At the MACE-MPA-0 (machine-learned potential) level, ZrS2O6 (Pa-3, No. 205) shows a Voigt–Reuss–Hill shear modulus of 17.07 GPa, a modulus of elasticity (Hill average) of 46.98 GPa, an elastic stiffness constant C11 of 76.77 GPa, an elastic stiffness constant C12 of 56.25 GPa and an elastic stiffness constant C44 of 24.02 GPa. In the lab, Cu2O (Pn-3m) shows a shear modulus of 10.35 GPa (cuprite), a Young's modulus of 30.12 GPa, a C11 of 126.1 GPa (cuprite, 293 K), a C12 of 105 GPa and a C44 of 12.14 GPa (293 K, ultrasonic pulse echo). According to PBE+U, cuprite (Cu2O) has a Voigt–Reuss–Hill shear modulus of 5.24 GPa, a modulus of elasticity (Hill average) of 15.44 GPa, an elastic stiffness constant C11 of 106.2 GPa, an elastic stiffness constant C12 of 94.52 GPa and an elastic stiffness constant C44 of 4.85 GPa. At the DFT (PBEsol) level, CaZn2S2Se (Imm2) shows a Voigt–Reuss–Hill shear modulus of 10.62 GPa, a modulus of elasticity (Hill average) of 29.87 GPa, a ν_VRH of 0.406, a polycrystalline P-wave velocity of 4.236 km/s and a shear sound speed (polycrystalline) of 1.685 km/s. According to MACE-MPA-0 (machine-learned potential), Ru3Rh (P-6m2, No. 187) has a Voigt–Reuss–Hill shear modulus of 191.8 GPa, a modulus of elasticity (Hill average) of 483.6 GPa, an elastic stiffness constant C11 of 642.1 GPa, an elastic stiffness constant C12 of 206.3 GPa, an elastic stiffness constant C13 of 188.0 GPa and an elastic stiffness constant C33 of 584.8 GPa. According to MACE-MPA-0 (machine-learned potential), NbMo7 (Im-3m, No. 229) has a Voigt–Reuss–Hill shear modulus of 107.4 GPa, a modulus of elasticity (Hill average) of 287.5 GPa, an elastic stiffness constant C11 of 517.2 GPa, an elastic stiffness constant C12 of 187.3 GPa, an elastic stiffness constant C44 of 80.03 GPa and a ν_VRH of 0.339. At the PET-OMat-S (machine-learned potential) level, KBO2 (Fd-3m) shows a Voigt–Reuss–Hill shear modulus of 98.80 GPa, a modulus of elasticity (Hill average) of 242.8 GPa, an elastic stiffness constant C11 of 241.7 GPa, an elastic stiffness constant C12 of 102.8 GPa and an elastic stiffness constant C44 of 125.1 GPa. At the DFT (PBE) level, zinc blende SnC (F-43m, No. 216) shows a Voigt–Reuss–Hill shear modulus of 85.59 GPa, a modulus of elasticity (Hill average) of 208.7 GPa, an elastic stiffness constant C11 of 198.2 GPa, an elastic stiffness constant C12 of 86.56 GPa and an elastic stiffness constant C44 of 114.0 GPa. According to PET-OMat-S (machine-learned potential), PbMg3S2Se2 (Cmmm) has a Voigt–Reuss–Hill shear modulus of 32.55 GPa, a modulus of elasticity (Hill average) of 82.65 GPa, a ν_VRH of 0.269, a polycrystalline P-wave velocity of 4.660 km/s, a shear sound speed (polycrystalline) of 2.618 km/s and a Debye temperature (elastic) of 309.8 K. At the SevenNet-l3i5 (machine-learned potential) level, SnSi5Ge6 (C2, No. 5) shows a Voigt–Reuss–Hill shear modulus of 33.69 GPa, a modulus of elasticity (Hill average) of 87.34 GPa, a ν_VRH of 0.296, a Vickers hardness (empirical model) of 5.088 GPa, a polycrystalline P-wave velocity of 5.267 km/s and a shear sound speed (polycrystalline) of 2.835 km/s. According to SevenNet-0+D3(BJ) (machine-learned potential), BaInAs (P3m1, No. 156) has a Voigt–Reuss–Hill shear modulus of 8.21 GPa, a modulus of elasticity (Hill average) of 22.84 GPa, an elastic stiffness constant C11 of 45.25 GPa, an elastic stiffness constant C12 of 28.80 GPa, an elastic stiffness constant C13 of 30.48 GPa and an elastic stiffness constant C33 of 43.86 GPa. As measured, SnO2 (P42/mnm) has a shear modulus of 101.8 GPa (single crystal, average of measured elastic constants) and a Young's modulus of 262 GPa (single crystal, Voigt-Reuss-Hill average of ultrasonic elastic constants). According to MACE-MPA-0 (machine-learned potential), SnO2 (P3221, No. 154) has a Voigt–Reuss–Hill shear modulus of 4.37 GPa, a modulus of elasticity (Hill average) of 10.28 GPa, an elastic stiffness constant C11 of 15.67 GPa, an elastic stiffness constant C12 of 4.91 GPa, an elastic stiffness constant C13 of -1.58 GPa and an elastic stiffness constant C33 of 13.98 GPa. At the PET-MAD-S 1.6 (machine-learned potential) level, Rb4SnS4 (P-43m, No. 215) shows a Voigt–Reuss–Hill shear modulus of 11.47 GPa, a modulus of elasticity (Hill average) of 28.18 GPa, an elastic stiffness constant C11 of 38.18 GPa, an elastic stiffness constant C12 of 6.82 GPa, an elastic stiffness constant C44 of 9.29 GPa and a ν_VRH of 0.228. According to DFT (PBEsol), Zn2STe (P3m1, No. 156) has a Voigt–Reuss–Hill shear modulus of 26.88 GPa, a modulus of elasticity (Hill average) of 70.15 GPa, an elastic stiffness constant C11 of 97.00 GPa, an elastic stiffness constant C12 of 42.88 GPa and an elastic stiffness constant C13 of 34.80 GPa. According to MACE-MPA-0+D3(BJ) (machine-learned potential), LaScAl2O6 (P4/mmm) has a Voigt–Reuss–Hill shear modulus of 112.3 GPa, a modulus of elasticity (Hill average) of 285.3 GPa, an elastic stiffness constant C11 of 345.0 GPa, an elastic stiffness constant C12 of 146.9 GPa, an elastic stiffness constant C13 of 124.7 GPa and an elastic stiffness constant C33 of 378.3 GPa. At the PET-OMat-S (machine-learned potential) level, Ca2MgPdCd (Imm2, No. 44) shows a Voigt–Reuss–Hill shear modulus of 14.20 GPa and a modulus of elasticity (Hill average) of 38.11 GPa. At the PET-MAD-S 1.6 (machine-learned potential) level, Ga4InP4As (R3m, No. 160) shows a Voigt–Reuss–Hill shear modulus of 42.53 GPa, a modulus of elasticity (Hill average) of 106.5 GPa, an elastic stiffness constant C11 of 135.1 GPa, an elastic stiffness constant C12 of 42.79 GPa, an elastic stiffness constant C13 of 34.47 GPa and an elastic stiffness constant C33 of 150.9 GPa. At the PET-MAD-S 1.6+D3(BJ) (machine-learned potential) level, SnGeSSe3 (Pm) shows a Voigt–Reuss–Hill shear modulus of 17.72 GPa and a modulus of elasticity (Hill average) of 46.13 GPa. At the PET-OMat-S (machine-learned potential) level, Co2AgCu (P-6m2, No. 187) shows a Voigt–Reuss–Hill shear modulus of 52.38 GPa, a modulus of elasticity (Hill average) of 140.0 GPa, an elastic stiffness constant C11 of 240.7 GPa, an elastic stiffness constant C12 of 138.7 GPa, an elastic stiffness constant C13 of 76.02 GPa and an elastic stiffness constant C33 of 233.0 GPa. At the r2SCAN meta-GGA level, Cd4S3Se (P3m1) shows a Voigt–Reuss–Hill shear modulus of 16.31 GPa, a modulus of elasticity (Hill average) of 44.71 GPa, an elastic stiffness constant C11 of 80.86 GPa, an elastic stiffness constant C12 of 49.40 GPa and an elastic stiffness constant C13 of 42.49 GPa. According to SevenNet-0 (machine-learned potential), InGaAlP3 (P3m1) has a Voigt–Reuss–Hill shear modulus of 29.15 GPa, a modulus of elasticity (Hill average) of 76.90 GPa, an elastic stiffness constant C11 of 111.8 GPa, an elastic stiffness constant C12 of 50.09 GPa, an elastic stiffness constant C13 of 47.74 GPa and an elastic stiffness constant C33 of 122.5 GPa. When CdS (hexagonal, P63mc) is measured, the shear modulus is 15 GPa (polycrystal, 293 K) and the Young's modulus is 42 GPa (polycrystal, 293 K). According to DFT (PBE), CdS (P63mc, No. 186) has a Voigt–Reuss–Hill shear modulus of 17.49 GPa, a modulus of elasticity (Hill average) of 47.29 GPa, an elastic stiffness constant C11 of 78.55 GPa, an elastic stiffness constant C12 of 45.02 GPa and an elastic stiffness constant C13 of 36.55 GPa. According to DFT (PBE), normal spinel Zn2SnO4 (Fd-3m) has a Voigt–Reuss–Hill shear modulus of 47.05 GPa, a modulus of elasticity (Hill average) of 127.8 GPa, an elastic stiffness constant C11 of 182.1 GPa, an elastic stiffness constant C12 of 133.6 GPa and an elastic stiffness constant C44 of 73.23 GPa. In the lab, ZrO2 (baddeleyite, P21/c) shows a shear modulus of 97 GPa. In the lab, ZrO2 (phase not stated) shows a Young's modulus of 210 GPa (ceramic, sintered). At the DFT (PBEsol) level, ZrO2 (I4/m, No. 87) shows a Voigt–Reuss–Hill shear modulus of 39.12 GPa, a modulus of elasticity (Hill average) of 104.4 GPa, an elastic stiffness constant C11 of 165.6 GPa, an elastic stiffness constant C12 of 117.7 GPa and an elastic stiffness constant C13 of 45.87 GPa. According to SevenNet-l3i5 (machine-learned potential), TaCrN2 (P-3m1) has a Voigt–Reuss–Hill shear modulus of 133.6 GPa, a modulus of elasticity (Hill average) of 339.5 GPa, an elastic stiffness constant C11 of 427.9 GPa, an elastic stiffness constant C12 of 170.6 GPa, an elastic stiffness constant C13 of 141.3 GPa and an elastic stiffness constant C33 of 456.9 GPa. Experimentally, NbP (I41md) has a C11 of 350 GPa (tetragonal non-centrosymmetric, single crystal, 77 K, ultrasound pulse-echo) and a C33 of 280 GPa (tetragonal, 1.8 K, ultrasound pulse-echo with density). According to DFT (PBEsol), NbP (I41md, No. 109) has a Voigt–Reuss–Hill shear modulus of 115.0 GPa, a modulus of elasticity (Hill average) of 290.1 GPa, an elastic stiffness constant C11 of 347.2 GPa, an elastic stiffness constant C12 of 166.7 GPa, an elastic stiffness constant C13 of 134.3 GPa and an elastic stiffness constant C33 of 279.1 GPa. At the Stillinger-Weber (force field) level, Cd2HgZn3Se6 (P3m1, No. 156) shows a Voigt–Reuss–Hill shear modulus of 27.33 GPa, a modulus of elasticity (Hill average) of 71.16 GPa, an elastic stiffness constant C11 of 108.1 GPa, an elastic stiffness constant C12 of 44.50 GPa, an elastic stiffness constant C13 of 35.92 GPa and an elastic stiffness constant C33 of 92.70 GPa. At the PET-OMat-S (machine-learned potential) level, TiHf2NbO8 (Cmm2, No. 35) shows a Voigt–Reuss–Hill shear modulus of 95.80 GPa, a modulus of elasticity (Hill average) of 249.2 GPa, a ν_VRH of 0.301, a polycrystalline P-wave velocity of 6.860 km/s, a shear sound speed (polycrystalline) of 3.662 km/s and a Debye temperature (elastic) of 530.2 K. At the DFT (PBE) level, Ag6SiMoO8 (R3, No. 146) shows a Voigt–Reuss–Hill shear modulus of 10.97 GPa, a modulus of elasticity (Hill average) of 30.40 GPa, an elastic stiffness constant C11 of 52.85 GPa, an elastic stiffness constant C12 of 29.97 GPa and an elastic stiffness constant C13 of 47.66 GPa. At the PET-MAD-S 1.6 (machine-learned potential) level, CdSnSSe (P4/mmm, No. 123) shows a Voigt–Reuss–Hill shear modulus of 27.55 GPa, a modulus of elasticity (Hill average) of 71.63 GPa, an elastic stiffness constant C11 of 100.3 GPa, an elastic stiffness constant C12 of 57.74 GPa, an elastic stiffness constant C13 of 29.34 GPa and an elastic stiffness constant C33 of 105.2 GPa. At the PET-MAD-S 1.6 (machine-learned potential) level, Zn6S2Se3Te (P3m1, No. 156) shows a Voigt–Reuss–Hill shear modulus of 29.47 GPa, a modulus of elasticity (Hill average) of 76.31 GPa, an elastic stiffness constant C11 of 102.5 GPa, an elastic stiffness constant C12 of 44.59 GPa, an elastic stiffness constant C13 of 35.23 GPa and an elastic stiffness constant C33 of 122.7 GPa. At the DFT (PBEsol) level, MgCdSSe (R3m) shows a Voigt–Reuss–Hill shear modulus of 38.97 GPa, a modulus of elasticity (Hill average) of 99.45 GPa, an elastic stiffness constant C11 of 127.9 GPa, an elastic stiffness constant C12 of 45.78 GPa and an elastic stiffness constant C13 of 48.86 GPa. At the DFT (PBEsol) level, Pb3SeTe2 (P-6m2, No. 187) shows a Voigt–Reuss–Hill shear modulus of 20.66 GPa, a modulus of elasticity (Hill average) of 53.93 GPa, an elastic stiffness constant C11 of 61.81 GPa, an elastic stiffness constant C12 of 34.05 GPa and an elastic stiffness constant C13 of 36.25 GPa.